Computed values

## alpha-berlinite (aluminum phosphate)
HSE03 results
calculated energy gap: 7.16 eV
measured: AlPO4 (phase not stated): optical gap = 8.1 eV

## cubic calcium titanate (space group No. 221), at 16 GPa
HSE03 results
calculated energy gap: 3.26 eV
measured: CaTiO3 (orthorhombic perovskite, Pnma) at ambient pressure: band gap = 3.5 eV

## perovskite barium stannate, input structure: Amm2 (No. 38)
TPSS results
remark: doubtful: it includes the strain energy of another functional's geometry
relative energy E_rel (reference: Pm-3m structure): -0.11 meV per atom

## orthorhombic boron phosphate (BPO4) (space group No. 23), +1.5% [100] uniaxial strain
PBE+D3(BJ) results
distance from boron to the furthest atom in its first coordination sphere: 1.516 angstrom
strain averaged over the two transverse directions: 0.003 %

## trigonal Mo2NbN3 (space group No. 164)
PET-MAD-S 1.6 (machine-learned potential) results
remark: without LO-TO splitting
highest optical phonon frequency at Γ: 487 1/cm

## rhombohedral TiTa3NbC5 (space group No. 160)
GGA-PBEsol results
electronic DOS in a window of about ±0.2 eV centered on the Fermi energy: 0.302 states/eV per atom

## CaMnFeP2 (space group I-4m2), -1% biaxial strain in the (001) plane
GGA-PBEsol results
volume: 14.0 Å³ per atom

## tetragonal CsSb4F13 (space group No. 82)
GGA-PBEsol results
hole conductivity effective mass (directional harmonic mean): 8.142 m0
shear modulus (VRH average): 7.99 GPa
E_Hill: 21.01 GPa
elastic tensor component C11: 27.88 GPa
elastic tensor component C12: 10.18 GPa

## orthorhombic RuPd2Co3Si3 (space group No. 38)
PET-OMat-S (machine-learned potential) results
E_f: -0.46 eV/atom

## orthorhombic TlGaTeSe (space group No. 40)
HSE06@PBE results
calculated energy gap: 0.73 eV

## rhombohedral Mg2TiSiO6 (space group No. 146), biaxially strained by -1.6% in the (10-10) plane
GGA-PBE results
electron effective mass: 2.20 m0

## orthorhombic AgCuIn (space group No. 44), at 3 GPa
r²SCAN results
electronic DOS in a window of about ±0.2 eV centered on the Fermi energy: 0.223 states/eV per atom
mean Fermi speed: 12.83 10⁵ m/s

## ScIrSi3 (space group I4mm)
SevenNet-0 (machine-learned potential) results
shear modulus (VRH average): 22.36 GPa
E_Hill: 63.43 GPa
elastic tensor component C11: 136.5 GPa
elastic tensor component C12: 104.9 GPa
elastic tensor component C13: 138.9 GPa
elastic tensor component C33: 242.2 GPa

## orthorhombic SrPbZr2O6 (space group No. 25)
GGA-PBE results
distance from strontium to the furthest atom in its first coordination sphere: 2.850 angstrom

## monoclinic TiV3O8 (space group No. 10), biaxially strained by -0.5% in the (001) plane
r²SCAN results
magnetic moment per atom: 0.25 μB per atom

## CoPd2Au2Cu (space group Pm), -2% biaxial strain in the (001) plane
GGA-PBE results
volume: 14.8 Å³ per atom

## InAl2PAs2 (space group Imm2)
GGA-PBE results
lattice constant a: 4.106 angstrom
unit-cell edge length b: 12.26 angstrom
c-axis length: 5.803 angstrom
density ρ: 3.974 g/cm3
average nearest-neighbor distance: 2.445 angstrom

## orthorhombic La2LuAl3Se9 (space group No. 65), at 6 GPa
GGA-PBE results
remark: doubtful
electronic DOS in a window of about ±0.4 eV centered on the Fermi energy: 0.142 states/eV per atom

## tsumoite (bismuth monotelluride)
rVV10 results
volume: 36.3 Å³ per atom
measured: volume = 33.94 Å³/atom (diffraction)

## tetragonal ordered Cd0.2Mg0.8O (space group No. 119), biaxially strained by +0.8% in the (001) plane
PET-OMat-S (machine-learned potential) results
volume: 13.2 Å³ per atom

## rutile GeO2 (space group P42/mnm)
GGA-PBEsol results
shear modulus (VRH average): 133.9 GPa
E_Hill: 339.1 GPa
elastic tensor component C11: 302.0 GPa
elastic tensor component C13: 174.7 GPa
elastic tensor component C33: 554.6 GPa
elastic tensor component C44: 145.4 GPa
measured: shear modulus = 150.8 GPa (rutile structure, 298 K, isotropic average), Young's modulus = 378 GPa (tetragonal, isotropic average), C11 = 337.2 GPa (single crystal, ultrasonics), C13 = 187.4 GPa (single crystal, ultrasonics), C33 = 599.4 GPa (single crystal, ultrasonics), C44 = 161.5 GPa (rutile structure, 298 K)

## cubic SrZrFe4 (space group No. 216)
GGA-PBE results
largest local magnetic moment (spin contribution): 2.325 μ_B

## 2H-silicon carbide, +1.5% equibiaxial strain in (0001), other strain components zero
rSCAN results
strain energy E_s: 8.947 meV per atom
mean biaxial stress (tension positive): 9.012 GPa

## tetragonal Na2Mn2AsSb (space group No. 99), -2.25% equibiaxial strain in (001), other strain components zero
DFT-LDA results
largest local magnetic moment (spin contribution): 3.780 μ_B